Compound	Space group	measured	Method	Remark	Result
Ag2ZnSiTe4	#121	-	r²SCAN+rVV10	-	BTE-calculated LTC along the a axis at 300 K using r2SCAN 1.40 W m-1 K-1; lattice thermal cond. κ_latt ∥ b (T = 300 K, r2SCAN, Boltzmann eq.) 1.40 W m-1 K-1; lattice contribution to the c-axis thermal conductivity at 300 K from Boltzmann transport theory at the r2SCAN level 0.92 W m-1 K-1; phonon mean-free-path at a normalised accumulated thermal conductivity of 0.5 at 300 K (Peierls–Boltzmann equation, r²SCAN) 14.4 nm; κL (avg., isotopically pure, 300 K, r2SCAN-BTE) 1.26 W m-1 K-1; Γ_4ph/Γ_total of heat-carrying phonons at 300 K (r2SCAN, BTE) 21.8 %
SrGe2	Pnma	-	r²SCAN	-	BTE-calculated LTC along the a axis at 300 K using r2SCAN 0.99 W m-1 K-1; lattice thermal cond. κ_latt ∥ b (T = 300 K, r2SCAN, Boltzmann eq.) 1.24 W m-1 K-1; lattice contribution to the c-axis thermal conductivity at 300 K from Boltzmann transport theory at the r2SCAN level 1.14 W m-1 K-1; phonon mean-free-path at a normalised accumulated thermal conductivity of 0.5 at 300 K (Peierls–Boltzmann equation, r²SCAN) 22.4 nm; κL (avg., isotopically pure, 300 K, r2SCAN-BTE) 1.13 W m-1 K-1; Γ_4ph/Γ_total of heat-carrying phonons at 300 K (r2SCAN, BTE) 8.0 %
cubic AlSb	-	thermal conductivity = 60 W/(m K) (298 K, undoped), thermal conductivity = 57 W/(m K) (300 K, handbook value)	r²SCAN	-	BTE-calculated LTC along the a axis at 300 K using r2SCAN 60.94 W m-1 K-1; lattice thermal cond. κ_latt ∥ b (T = 300 K, r2SCAN, Boltzmann eq.) 60.94 W m-1 K-1; lattice contribution to the c-axis thermal conductivity at 300 K from Boltzmann transport theory at the r2SCAN level 60.94 W m-1 K-1; phonon mean-free-path at a normalised accumulated thermal conductivity of 0.5 at 300 K (Peierls–Boltzmann equation, r²SCAN) 341.7 nm; κL (avg., isotopically pure, 300 K, r2SCAN-BTE) 64.42 W m-1 K-1; Γ_4ph/Γ_total of heat-carrying phonons at 300 K (r2SCAN, BTE) 24.1 %
CuCd2GaTe4	#121	-	r²SCAN	-	BTE-calculated LTC along the a axis at 300 K using r2SCAN 4.46 W m-1 K-1; lattice thermal cond. κ_latt ∥ b (T = 300 K, r2SCAN, Boltzmann eq.) 4.46 W m-1 K-1; lattice contribution to the c-axis thermal conductivity at 300 K from Boltzmann transport theory at the r2SCAN level 4.10 W m-1 K-1; phonon mean-free-path at a normalised accumulated thermal conductivity of 0.5 at 300 K (Peierls–Boltzmann equation, r²SCAN) 98.0 nm; κL (avg., isotopically pure, 300 K, r2SCAN-BTE) 4.40 W m-1 K-1; Γ_4ph/Γ_total of heat-carrying phonons at 300 K (r2SCAN, BTE) 16.9 %
Cu2MgSnTe4	#121	-	r²SCAN+rVV10	-	BTE-calculated LTC along the a axis at 300 K using r2SCAN 6.46 W m-1 K-1; lattice thermal cond. κ_latt ∥ b (T = 300 K, r2SCAN, Boltzmann eq.) 6.46 W m-1 K-1; lattice contribution to the c-axis thermal conductivity at 300 K from Boltzmann transport theory at the r2SCAN level 5.08 W m-1 K-1; phonon mean-free-path at a normalised accumulated thermal conductivity of 0.5 at 300 K (Peierls–Boltzmann equation, r²SCAN) 109.2 nm; κL (avg., isotopically pure, 300 K, r2SCAN-BTE) 6.11 W m-1 K-1; Γ_4ph/Γ_total of heat-carrying phonons at 300 K (r2SCAN, BTE) 18.0 %
Mg3TeO6	#148	-	r²SCAN	-	BTE-calculated LTC along the a axis at 300 K using r2SCAN 8.38 W m-1 K-1; lattice thermal cond. κ_latt ∥ b (T = 300 K, r2SCAN, Boltzmann eq.) 8.38 W m-1 K-1; lattice contribution to the c-axis thermal conductivity at 300 K from Boltzmann transport theory at the r2SCAN level 8.37 W m-1 K-1; phonon mean-free-path at a normalised accumulated thermal conductivity of 0.5 at 300 K (Peierls–Boltzmann equation, r²SCAN) 44.5 nm; κL (avg., isotopically pure, 300 K, r2SCAN-BTE) 8.47 W m-1 K-1; Γ_4ph/Γ_total of heat-carrying phonons at 300 K (r2SCAN, BTE) 5.3 %
CaP	P-62m	-	r²SCAN	-	BTE-calculated LTC along the a axis at 300 K using r2SCAN 8.36 W m-1 K-1; lattice thermal cond. κ_latt ∥ b (T = 300 K, r2SCAN, Boltzmann eq.) 8.36 W m-1 K-1; lattice contribution to the c-axis thermal conductivity at 300 K from Boltzmann transport theory at the r2SCAN level 8.97 W m-1 K-1; phonon mean-free-path at a normalised accumulated thermal conductivity of 0.5 at 300 K (Peierls–Boltzmann equation, r²SCAN) 27.6 nm; κL (avg., isotopically pure, 300 K, r2SCAN-BTE) 8.73 W m-1 K-1; Γ_4ph/Γ_total of heat-carrying phonons at 300 K (r2SCAN, BTE) 6.8 %
SrNb4O10	#1	-	r²SCAN	-	BTE-calculated LTC along the a axis at 300 K using r2SCAN 3.87 W m-1 K-1; lattice thermal cond. κ_latt ∥ b (T = 300 K, r2SCAN, Boltzmann eq.) 3.90 W m-1 K-1; lattice contribution to the c-axis thermal conductivity at 300 K from Boltzmann transport theory at the r2SCAN level 2.62 W m-1 K-1; phonon mean-free-path at a normalised accumulated thermal conductivity of 0.5 at 300 K (Peierls–Boltzmann equation, r²SCAN) 31.0 nm; κL (avg., isotopically pure, 300 K, r2SCAN-BTE) 3.57 W m-1 K-1; Γ_4ph/Γ_total of heat-carrying phonons at 300 K (r2SCAN, BTE) 3.5 %
MgZnS2	P-4m2	-	r²SCAN	-	BTE-calculated LTC along the a axis at 300 K using r2SCAN 18.96 W m-1 K-1; lattice thermal cond. κ_latt ∥ b (T = 300 K, r2SCAN, Boltzmann eq.) 18.96 W m-1 K-1; lattice contribution to the c-axis thermal conductivity at 300 K from Boltzmann transport theory at the r2SCAN level 15.10 W m-1 K-1; phonon mean-free-path at a normalised accumulated thermal conductivity of 0.5 at 300 K (Peierls–Boltzmann equation, r²SCAN) 99.4 nm; κL (avg., isotopically pure, 300 K, r2SCAN-BTE) 18.61 W m-1 K-1; Γ_4ph/Γ_total of heat-carrying phonons at 300 K (r2SCAN, BTE) 9.0 %
YSc2N3	#164	-	r²SCAN	-	BTE-calculated LTC along the a axis at 300 K using r2SCAN 16.38 W m-1 K-1; lattice thermal cond. κ_latt ∥ b (T = 300 K, r2SCAN, Boltzmann eq.) 16.38 W m-1 K-1; lattice contribution to the c-axis thermal conductivity at 300 K from Boltzmann transport theory at the r2SCAN level 14.85 W m-1 K-1; phonon mean-free-path at a normalised accumulated thermal conductivity of 0.5 at 300 K (Peierls–Boltzmann equation, r²SCAN) 39.9 nm; κL (avg., isotopically pure, 300 K, r2SCAN-BTE) 15.87 W m-1 K-1; Γ_4ph/Γ_total of heat-carrying phonons at 300 K (r2SCAN, BTE) 5.6 %
BaInGeH	P3m1	-	r²SCAN	-	BTE-calculated LTC along the a axis at 300 K using r2SCAN 5.06 W m-1 K-1; lattice thermal cond. κ_latt ∥ b (T = 300 K, r2SCAN, Boltzmann eq.) 5.06 W m-1 K-1; lattice contribution to the c-axis thermal conductivity at 300 K from Boltzmann transport theory at the r2SCAN level 3.85 W m-1 K-1; phonon mean-free-path at a normalised accumulated thermal conductivity of 0.5 at 300 K (Peierls–Boltzmann equation, r²SCAN) 29.0 nm; κL (avg., isotopically pure, 300 K, r2SCAN-BTE) 4.73 W m-1 K-1; Γ_4ph/Γ_total of heat-carrying phonons at 300 K (r2SCAN, BTE) 8.4 %
Sr2Sc2O5	#55	-	r²SCAN	-	BTE-calculated LTC along the a axis at 300 K using r2SCAN 2.66 W m-1 K-1; lattice thermal cond. κ_latt ∥ b (T = 300 K, r2SCAN, Boltzmann eq.) 2.36 W m-1 K-1; lattice contribution to the c-axis thermal conductivity at 300 K from Boltzmann transport theory at the r2SCAN level 2.70 W m-1 K-1; phonon mean-free-path at a normalised accumulated thermal conductivity of 0.5 at 300 K (Peierls–Boltzmann equation, r²SCAN) 4.9 nm; κL (avg., isotopically pure, 300 K, r2SCAN-BTE) 2.58 W m-1 K-1; Γ_4ph/Γ_total of heat-carrying phonons at 300 K (r2SCAN, BTE) 11.9 %
chalcopyrite MgSiP2	I-42d	-	r²SCAN	-	BTE-calculated LTC along the a axis at 300 K using r2SCAN 26.69 W m-1 K-1; lattice thermal cond. κ_latt ∥ b (T = 300 K, r2SCAN, Boltzmann eq.) 26.69 W m-1 K-1; lattice contribution to the c-axis thermal conductivity at 300 K from Boltzmann transport theory at the r2SCAN level 26.11 W m-1 K-1; phonon mean-free-path at a normalised accumulated thermal conductivity of 0.5 at 300 K (Peierls–Boltzmann equation, r²SCAN) 203.1 nm; κL (avg., isotopically pure, 300 K, r2SCAN-BTE) 27.11 W m-1 K-1; Γ_4ph/Γ_total of heat-carrying phonons at 300 K (r2SCAN, BTE) 6.0 %
InAlSb2	#115	-	r²SCAN+rVV10	-	BTE-calculated LTC along the a axis at 300 K using r2SCAN 17.39 W m-1 K-1; lattice thermal cond. κ_latt ∥ b (T = 300 K, r2SCAN, Boltzmann eq.) 17.39 W m-1 K-1; lattice contribution to the c-axis thermal conductivity at 300 K from Boltzmann transport theory at the r2SCAN level 13.75 W m-1 K-1; phonon mean-free-path at a normalised accumulated thermal conductivity of 0.5 at 300 K (Peierls–Boltzmann equation, r²SCAN) 233.4 nm; κL (avg., isotopically pure, 300 K, r2SCAN-BTE) 16.30 W m-1 K-1; Γ_4ph/Γ_total of heat-carrying phonons at 300 K (r2SCAN, BTE) 18.0 %
CsLuCdTe3	#63	-	r²SCAN+rVV10	-	BTE-calculated LTC along the a axis at 300 K using r2SCAN 1.66 W m-1 K-1; lattice thermal cond. κ_latt ∥ b (T = 300 K, r2SCAN, Boltzmann eq.) 0.47 W m-1 K-1; lattice contribution to the c-axis thermal conductivity at 300 K from Boltzmann transport theory at the r2SCAN level 1.19 W m-1 K-1; phonon mean-free-path at a normalised accumulated thermal conductivity of 0.5 at 300 K (Peierls–Boltzmann equation, r²SCAN) 16.2 nm; κL (avg., isotopically pure, 300 K, r2SCAN-BTE) 1.11 W m-1 K-1; Γ_4ph/Γ_total of heat-carrying phonons at 300 K (r2SCAN, BTE) 12.7 %
hexagonal Li2O2	P63/mmc	-	r²SCAN	-	BTE-calculated LTC along the a axis at 300 K using r2SCAN 7.28 W m-1 K-1; lattice thermal cond. κ_latt ∥ b (T = 300 K, r2SCAN, Boltzmann eq.) 7.28 W m-1 K-1; lattice contribution to the c-axis thermal conductivity at 300 K from Boltzmann transport theory at the r2SCAN level 5.70 W m-1 K-1; phonon mean-free-path at a normalised accumulated thermal conductivity of 0.5 at 300 K (Peierls–Boltzmann equation, r²SCAN) 6.4 nm; κL (avg., isotopically pure, 300 K, r2SCAN-BTE) 6.83 W m-1 K-1; Γ_4ph/Γ_total of heat-carrying phonons at 300 K (r2SCAN, BTE) 18.0 %
MgGa2SnAs4	#121	-	r²SCAN+rVV10	-	BTE-calculated LTC along the a axis at 300 K using r2SCAN 16.33 W m-1 K-1; lattice thermal cond. κ_latt ∥ b (T = 300 K, r2SCAN, Boltzmann eq.) 16.33 W m-1 K-1; lattice contribution to the c-axis thermal conductivity at 300 K from Boltzmann transport theory at the r2SCAN level 15.33 W m-1 K-1; phonon mean-free-path at a normalised accumulated thermal conductivity of 0.5 at 300 K (Peierls–Boltzmann equation, r²SCAN) 236.2 nm; κL (avg., isotopically pure, 300 K, r2SCAN-BTE) 16.32 W m-1 K-1; Γ_4ph/Γ_total of heat-carrying phonons at 300 K (r2SCAN, BTE) 10.3 %
Sr3Al2N4	Pnna	-	r²SCAN	-	BTE-calculated LTC along the a axis at 300 K using r2SCAN 2.74 W m-1 K-1; lattice thermal cond. κ_latt ∥ b (T = 300 K, r2SCAN, Boltzmann eq.) 5.85 W m-1 K-1; lattice contribution to the c-axis thermal conductivity at 300 K from Boltzmann transport theory at the r2SCAN level 2.63 W m-1 K-1; phonon mean-free-path at a normalised accumulated thermal conductivity of 0.5 at 300 K (Peierls–Boltzmann equation, r²SCAN) 9.9 nm; κL (avg., isotopically pure, 300 K, r2SCAN-BTE) 3.79 W m-1 K-1; Γ_4ph/Γ_total of heat-carrying phonons at 300 K (r2SCAN, BTE) 5.7 %
GaAlAsP	#160	-	r²SCAN+rVV10	-	BTE-calculated LTC along the a axis at 300 K using r2SCAN 52.72 W m-1 K-1; lattice thermal cond. κ_latt ∥ b (T = 300 K, r2SCAN, Boltzmann eq.) 52.72 W m-1 K-1; lattice contribution to the c-axis thermal conductivity at 300 K from Boltzmann transport theory at the r2SCAN level 46.70 W m-1 K-1; phonon mean-free-path at a normalised accumulated thermal conductivity of 0.5 at 300 K (Peierls–Boltzmann equation, r²SCAN) 278.5 nm; κL (avg., isotopically pure, 300 K, r2SCAN-BTE) 52.13 W m-1 K-1; Γ_4ph/Γ_total of heat-carrying phonons at 300 K (r2SCAN, BTE) 8.5 %
K2MgTe2	#72	-	r²SCAN+rVV10	-	BTE-calculated LTC along the a axis at 300 K using r2SCAN 0.84 W m-1 K-1; lattice thermal cond. κ_latt ∥ b (T = 300 K, r2SCAN, Boltzmann eq.) 0.57 W m-1 K-1; lattice contribution to the c-axis thermal conductivity at 300 K from Boltzmann transport theory at the r2SCAN level 1.35 W m-1 K-1; phonon mean-free-path at a normalised accumulated thermal conductivity of 0.5 at 300 K (Peierls–Boltzmann equation, r²SCAN) 14.5 nm; κL (avg., isotopically pure, 300 K, r2SCAN-BTE) 0.94 W m-1 K-1; Γ_4ph/Γ_total of heat-carrying phonons at 300 K (r2SCAN, BTE) 15.6 %
BaYSi4N7	#186	-	r²SCAN	-	BTE-calculated LTC along the a axis at 300 K using r2SCAN 9.92 W m-1 K-1; lattice thermal cond. κ_latt ∥ b (T = 300 K, r2SCAN, Boltzmann eq.) 9.92 W m-1 K-1; lattice contribution to the c-axis thermal conductivity at 300 K from Boltzmann transport theory at the r2SCAN level 11.58 W m-1 K-1; phonon mean-free-path at a normalised accumulated thermal conductivity of 0.5 at 300 K (Peierls–Boltzmann equation, r²SCAN) 115.2 nm; κL (avg., isotopically pure, 300 K, r2SCAN-BTE) 10.57 W m-1 K-1; Γ_4ph/Γ_total of heat-carrying phonons at 300 K (r2SCAN, BTE) 4.0 %
monoclinic CaGa2O4	-	-	r²SCAN	-	BTE-calculated LTC along the a axis at 300 K using r2SCAN 2.13 W m-1 K-1; lattice thermal cond. κ_latt ∥ b (T = 300 K, r2SCAN, Boltzmann eq.) 2.22 W m-1 K-1; lattice contribution to the c-axis thermal conductivity at 300 K from Boltzmann transport theory at the r2SCAN level 2.42 W m-1 K-1; phonon mean-free-path at a normalised accumulated thermal conductivity of 0.5 at 300 K (Peierls–Boltzmann equation, r²SCAN) 29.4 nm; κL (avg., isotopically pure, 300 K, r2SCAN-BTE) 2.26 W m-1 K-1; Γ_4ph/Γ_total of heat-carrying phonons at 300 K (r2SCAN, BTE) 13.6 %
Li2EuGeS4	#121	-	r²SCAN	without scattering by spins	BTE-calculated LTC along the a axis at 300 K using r2SCAN 2.53 W m-1 K-1; lattice thermal cond. κ_latt ∥ b (T = 300 K, r2SCAN, Boltzmann eq.) 2.53 W m-1 K-1; lattice contribution to the c-axis thermal conductivity at 300 K from Boltzmann transport theory at the r2SCAN level 2.31 W m-1 K-1; κL (avg., isotopically pure, 300 K, r2SCAN-BTE) 2.50 W m-1 K-1; lattice thermal conductivity along the most conductive direction at 300 K (BTE, r2SCAN) 2.53 W m-1 K-1
Zn3SeS2	#9	-	r²SCAN	-	BTE-calculated LTC along the a axis at 300 K using r2SCAN 18.89 W m-1 K-1; lattice thermal cond. κ_latt ∥ b (T = 300 K, r2SCAN, Boltzmann eq.) 16.52 W m-1 K-1; lattice contribution to the c-axis thermal conductivity at 300 K from Boltzmann transport theory at the r2SCAN level 18.71 W m-1 K-1; phonon mean-free-path at a normalised accumulated thermal conductivity of 0.5 at 300 K (Peierls–Boltzmann equation, r²SCAN) 223.0 nm; κL (avg., isotopically pure, 300 K, r2SCAN-BTE) 18.80 W m-1 K-1; Γ_4ph/Γ_total of heat-carrying phonons at 300 K (r2SCAN, BTE) 15.0 %